Calculated properties

Compound	Space group	Case	Functional	Result	experiment
Ti4CuO2	Cmcm	-	r²SCAN	bulk modulus 193 GPa	-
MoVO5	P4/n, no. 85	-	r²SCAN+U	magnetic moment 0.00 μB/atom	-
SnCuO3	Cc, no. 9	-	r²SCAN+U	volume 11.2 Å³/atom	-
ZnCd2MgTe4	I-42m, no. 121	light: lamp, lifetime: 1, gap: HSE06, bands: semilocal	AMSET (on r²SCAN's bands)	mobility of electrons in the cell 392.7 cm²/(V s); mobility of holes in the cell 36.3 cm²/(V s)	-
B1 BeO	-	-	HSE	calculated least direct gap 10.64 eV	BeO (P63mc): band gap = 10.5 eV (300 K, average over anisotropy)
InSnSiSb	Pm	-	r²SCAN+rVV10	volume 30.8 Å³/atom	-
WAgOF5	C2/c, no. 15	-	r²SCAN	volume 15.0 Å³/atom	-
In2Ca2SrN4	Cmmm, no. 65	-	r²SCAN	density 4.85 g/cm³; energy above competing phases 109 meV/atom; cohesive energy 3.93 eV/atom	-
WBi	P4/nmm	-	r²SCAN+rVV10	volume 24.4 Å³/atom	-
Ca5B3O9F	Cm, no. 8	-	the RPA on the bulk modulus (on r²SCAN's orbitals)	bulk modulus by the RPA 97 GPa	-
ordered ZnSe0.5S0.5	Pca2_1, no. 29	-	r²SCAN+rVV10	shear modulus 32 GPa; Young's modulus 84 GPa	-
HfAl2S5	C2/m, no. 12	-	r²SCAN+rVV10	volume 20.5 Å³/atom	-
CrFe3C2O4F12	Cm, no. 8	-	r²SCAN+rVV10, by a search for non-collinear orders	net moment with spins free to turn 1.37 μB per formula unit	-
Ru8CrV6Ti	Pm-3m, no. 221	-	r²SCAN	shear modulus 109 GPa; Young's modulus 283 GPa	-
Ta2Sn4Hf2O13	P1, no. 1	-	r²SCAN	volume 14.7 Å³/atom	-
SnSr4O5	Cm, no. 8	-	r²SCAN	formation energy -2.66 eV/atom	-
Ti2CdS4	Fd-3m, no. 227	-	r²SCAN	calculated band gap 0.00 eV	-
Ti4Tl2O9	C2/m, no. 12	-	r²SCAN+rVV10	volume 13.7 Å³/atom	volume = 13.78 Å³/atom (diffraction)
zircon-type HfSiO4(310) slab	-	-	r²SCAN	surface energy 1.40 J/m2	-
Hf2Si3	Pmmn	-	r²SCAN	calculated band gap 0.00 eV	-
Tm2S3	C2/m	-	r²SCAN	density 4.83 g/cm³; energy above competing phases 86 meV/atom	Tm2S3 (phase not stated): density = 6.27 g/cm³ (pycnometry)
NbLaS4	P2_1/c, no. 14	-	r²SCAN+rVV10	formation energy -1.63 eV/atom	-
NiMgO2	R-3m, no. 166	-	r²SCAN+U	shear modulus 121 GPa; Young's modulus 300 GPa	-
Ta2Zr3Nd	Cmcm, no. 63	-	r²SCAN	formation energy 0.07 eV/atom	-
Al8Fe4Nb	I4/mmm, no. 139	j: 0.4, double counting: fixed, bands: pbesol, kelvin: 600	PBEsol+DMFT at 600 K with J = 0.4 eV and a fixed double counting, paramagnetic	paramagnet's gap by DMFT 0.0 eV; mass enhancement by DMFT 1.69; electronic heat capacity coefficient γ by DMFT, per formula unit 102.1 mJ/(mol K²); paramagnet's largest lasting local moment along one axis by DMFT 0.56 μB; largest instantaneous local moment along one axis by DMFT 1.75 μB	-
SnRh2ZnO6	C2/m, no. 12	-	r²SCAN+rVV10	formation energy -1.32 eV/atom	-
Fe4MoTi3	Im-3m, no. 229	-	r²SCAN	volume 13.6 Å³/atom	-
NbPS	Immm, no. 71	-	r²SCAN	density 5.28 g/cm³; energy above competing phases 42 meV/atom; cohesive energy 5.22 eV/atom; states at Fermi level 0.46 per eV per atom	density = 5.29 g/cm³ (powder)
Ta7Zr2Sc2C9	R-3m, no. 166	-	r²SCAN	bulk modulus 258 GPa	-
GaScO	P4/nmm, no. 129	-	r²SCAN	density 4.53 g/cm³; energy above competing phases 147 meV/atom; cohesive energy 5.46 eV/atom; states at Fermi level 0.34 per eV per atom	-
BP3O6N2	C2	-	r²SCAN+rVV10	bulk modulus 53 GPa	-
NiCoGe(100) slab	Pnma, no. 62	-	r²SCAN	surface energy 1.46 J/m2	-